Crystal; Symmetry; Case; Theory; Result; measured
Zn2CdHgS3Se; Pm; (001) in-plane biaxial strain of -1.2%; hybrid DFT (HSE06); "lattice constant a 6.568 Å; lattice constant b 3.964 Å; lattice constant c 7.122 Å; density 5.543 g/cm³; mean distance to the nearest neighbour 2.413 Å; shortest distance from Cd to its first shell of neighbours 2.538 Å"; -
CuSi; Immm; at 2.5 GPa; DFT (r2SCAN); "lattice constant a 2.497 Å; lattice constant b 3.610 Å; lattice constant c 12.03 Å; density 5.613 g/cm³; mean distance to the nearest neighbour 2.399 Å; shortest distance from Cu to its first shell of neighbours 2.413 Å"; -
BiSbTe; C2/m; under 1 GPa pressure; r2SCAN+D3(BJ); "lattice constant a 6.126 Å; lattice constant b 6.100 Å; lattice constant c 10.58 Å; density 7.722 g/cm³; mean distance to the nearest neighbour 2.963 Å; mean distance from the Sb site to its first shell of neighbours 2.888 Å"; -
cadmium phosphide (CdP2); I4_122; -; DFT (r2SCAN); "lattice constant a 7.751 Å; lattice constant c 4.479 Å; density 4.304 g/cm³; mean distance to the nearest neighbour 2.345 Å; mean distance from P to its 4 nearest neighbours 2.417 Å"; "a = 7.683, c = 4.46 Å (X-ray diffraction); CdP2 (α, Pna21): density = 4.19 g/cm³ (single crystal, directly measured density)"